{"formula": "BaSiN₂", "sg": "I-42d", "case": "(110) plane strained biaxially by +2.4%, remaining dimensions unchanged", "xc": "SCAN", "calculated minimum direct energy gap [eV]": 2.901, "expt.": "unstrained BaSiN2 (Cmce): band gap 4.1 eV (powder, diffuse reflectance)"}
{"formula": "SrCa₅P₃At₃", "sg": "Cm", "case": "at a pressure of 4.5 GPa", "xc": "WC", "calculated minimum direct energy gap [eV]": 1.630}
{"formula": "NaCaCdP", "sg": "F-43m", "xc": "HSEsol", "calculated minimum direct energy gap [eV]": 0.161}
{"formula": "BaTa₂As₂O₁₁", "sg": "R-3m", "xc": "HSE06", "calculated minimum direct energy gap [eV]": 4.418}
{"formula": "ZrSnPtS6", "sg": "P3m1", "case": "+1.5% shear strain between [11-20] and [1-100]", "xc": "LDA", "calculated minimum direct energy gap [eV]": 1.139}
{"formula": "CdMg3S4", "sg": "R3m", "case": "at 0.5 GPa", "xc": "HSE06", "calculated minimum direct energy gap [eV]": 3.336}
{"formula": "RbSnAs", "sg": "P3m1", "xc": "PBEsol", "calculated minimum direct energy gap [eV]": 0.469}
{"formula": "BaCa2SeO6", "sg": "R-3", "case": "-1% biaxial strain in the (0001) plane", "xc": "PBEsol", "calculated minimum direct energy gap [eV]": 2.935}
{"formula": "ordered Zn₀.₂Cd₀.₈S₀.₂Se₀.₈", "sg": "Imm2", "case": "+1.5% shear, axes [100] and [010]", "xc": "HSE06", "calculated minimum direct energy gap [eV]": 1.615, "E_strain [meV/atom]": 0.216, "shear stress σ_s [GPa]": 0.171}
{"formula": "Au₃NbSe₄", "sg": "P-43m", "xc": "HSE06", "calculated minimum direct energy gap [eV]": 1.947, "hole effective mass (harmonic mean over directions) [m_0]": 0.434, "shear modulus (VRH average) [GPa]": 17.78, "Young's modulus (Voigt–Reuss–Hill average) [GPa]": 45.09, "elastic modulus C11 [GPa]": 65.75, "elastic modulus C12 [GPa]": 15.72}
{"formula": "C40 CrSi2", "sg": "P6222", "case": "-3.6% uniaxial strain along [0001], other dimensions held", "xc": "mBJ", "calculated minimum direct energy gap [eV]": 0.684, "expt.": "unstrained CrSi2 (P6222): smallest direct gap 0.67 eV (optical absorption)"}
{"formula": "Cs₂K₂OIBr", "sg": "I4mm", "case": "with the lattice vectors of Cs₂Rb₂OIBr", "xc": "GW (G₀W₀@PBEsol)", "calculated minimum direct energy gap [eV]": 2.770}